DFT results

compound, symmetry, case, theory, remark, result, experiment
B4Co3Fe5, "Cm, #8", -0.8% biaxial strain in the (010) plane, LDA, doubtful, density of states N(E) averaged over approximately EF ± 0.4 eV 1.002 states/eV per atom, -
GeIn6N8Zn, "P3m1, #156", +1.12% shear strain between [1-100] and [0001], PBE, -, calculated bandgap energy 0.00 eV, -
IrScSi3, "I4mm, #107", -, PBE, -, lowest optical phonon frequency at Γ (imaginary shown as negative) 90.56 1/cm, -
ordered InTe0.25Se0.25S0.5, -, "nanosheet, -1% uniaxial strain in its plane, at right angles to a shortest lattice vector", PBEsol, doubtful, valence band maximum below the vacuum level 5.86 eV, -
cubic Br3CsPb, -, "+1.6% uniaxial strain along [111], other dimensions held", GLLB-SC, -, calculated Eg (direct) 3.046 eV, -
La3Ni2B2N3, I4/mmm, +2.4% biaxial strain in the (001) plane, MACE-MPA-0 (machine-learned potential), -, cell volume per atom 14.7 Å³ per atom, unstrained La3Ni2B2N3 (I4/mmm): volume 14.38 Å³/atom (diffraction)
CMgSeSn, "R3m, #160", -0.8% uniaxial strain along [11-20], LDA, -, E(ε) − E(0) 0.265 meV atom⁻¹; longitudinal stress in uniaxial tension (+) or compression (−) -0.515 GPa, -
ordered Mg0.25Hg0.25Zn0.5S, "P3m1, #156", P3m1 order with 40% unlike pairs, r2SCAN, -, relative energy vs. the P3m1 ordering with 20% heteroatomic pairs 1.093 meV atom⁻¹, -
MoRu3, "Imm2, #44", -0.75% uniaxial strain along [001], PBE, -, density of states N(E) averaged over approximately EF ± 0.2 eV 0.849 states/eV per atom; mean Fermi speed 4.926 10⁵ m/s, -
ScMn5Sn2C2, I4/mmm, -, PW91, -, density of states N(E) averaged over approximately EF ± 0.2 eV 0.771 states/eV per atom; spin polarisation of the electronic states near the Fermi level -34.58 %; highest spin moment of any atom 3.234 μB, -
InNPSc, "P3m1, #156", +2.25% biaxial strain in the (0001) plane, HSE06, -, calculated Eg (direct) 2.022 eV, -
HfSi4TaTi2, "Pmmm, #47", at 16 GPa, PBEsol, -, cell volume per atom 13.9 Å³ per atom, -
B2 RuTi, "Pm-3m, #221", at 6 GPa, PBEsol, -, density of states N(E) averaged over approximately EF ± 0.2 eV 0.253 states/eV per atom; mean Fermi speed 7.554 10⁵ m/s; melting point 2714 K, "RuTi (B2, Pm-3m) at ambient pressure: melting point 2130 °C (congruent, approximate)"
Ga3Al2As4Sb, R3m, +1.6% biaxial strain in the (0001) plane, PBEsol, -, E(ε) − E(0) 5.144 meV atom⁻¹; mean in-plane stress (negative in compression) 2.159 GPa, -
Sn3Ge3N8, C2, +1% uniaxial strain along [100], PBE, -, CBM effective mass 0.11 m_0, -
Ge4SiSn, "Imm2, #44", -1% biaxial strain in the (001) plane, r2SCAN, -, calculated Eg (direct) 0.264 eV, -
F4In2Ni, "I4/mmm, #139", -, LDA+U, not the ground state, magnetic moment 0.29 Bohr magnetons per atom, -
ordered Hf0.5Zr0.5O2, "P-4m2, #115", -, r2SCAN, -, calculated Eg (direct) 4.932 eV, -
EuIn2Si2, "P4mm, #99", -1.2% uniaxial strain along [001], PBEsol, "doubtful: the k-mesh, or the interpolation on it, may be too coarse", density of states N(E) averaged over approximately EF ± 0.2 eV 0.495 states/eV per atom; spin polarisation of the electronic states near the Fermi level 56.16 %, -
AlBiGaN, "Pmm2, #25", -, PBE, doubtful, density of states N(E) averaged over approximately EF ± 0.2 eV 0.356 states/eV per atom, -
GeSi5, "P3m1, #156", -, PET-MAD-S 1.6 (machine-learned potential), -, elastic constant C44 47.96 GPa, -
AlB3N2P2, R3m, -, MACE-MPA-0 (machine-learned potential), without LO-TO splitting, ω_max(Γ) 758 1/cm, -
O2Si, "Cc, #9", "-3.6% uniaxial strain along [010], other dimensions held", r2SCAN, doubtful, reciprocal of the direction-averaged inverse hole effective mass 2.531 m_0, -
As2Cu4LiP, "P4/mmm, #123", -, PBEsol, -, calculated bandgap energy 0.00 eV, -
ordered PbHf0.5Ti0.5O3, "Pmm2, #25", "+1.5% uniaxial strain along [010], other dimensions held", PBE, -, calculated Eg (direct) 2.381 eV, -
A-type O3Y2, "P-3m1, #164", -1% biaxial strain in the (10-10) plane, LDA, -, E(ε) − E(0) 1.334 meV atom⁻¹; mean in-plane stress (negative in compression) -1.659 GPa, -
Li2MgO7Sb2, "I4/mmm, #139", -, SevenNet-l3i5+D3(BJ) (machine-learned potential), without LO-TO splitting, ω_max(Γ) 836 1/cm, -
MoNRu, "I-4m2, #119", at 12 GPa, PET-OMat-S (machine-learned potential), -, cell volume per atom 11.3 Å³ per atom, -
O6Si2Sn, "C2, #5", -, PBE, -, lattice parameter a 9.363 Å; unit-cell parameter b 4.963 Å; length of lattice vector c 5.765 Å; ρ_calc 3.358 g/cm3; mean nearest-neighbour distance 1.669 Å; interaxial angle β in the conventional cell 90.75 degrees, -
gray tin (Sn), -, -, PBEsol, -, "empirical-model Hv 3.331 GPa; longitudinal acoustic velocity (polycrystalline average) 3.556 km/s; speed of sound (shear waves, polycrystal) 1.977 km/s; Debye temperature (elastic) 200.5 K", "Debye temperature 210 K (gray, calorimetric, low-temperature limit); Sn (I41/amd): Vickers hardness 7 kgf/mm² (microhardness), longitudinal speed of sound 3.32 km/s (298 K); Sn (β-Sn (white), I41/amd): transverse speed of sound 1650 m/s (293 K)"
AuCu5Sn6, P-3m1, at 4 GPa, optB88-vdW, -, density of states N(E) averaged over approximately EF ± 0.4 eV 0.315 states/eV per atom, -
ordered Mg0.25Cd0.25Zn0.5O, "P3m1, #156", P3m1 order with 20% unlike pairs, PBEsol, -, calculated bandgap energy 0.45 eV, -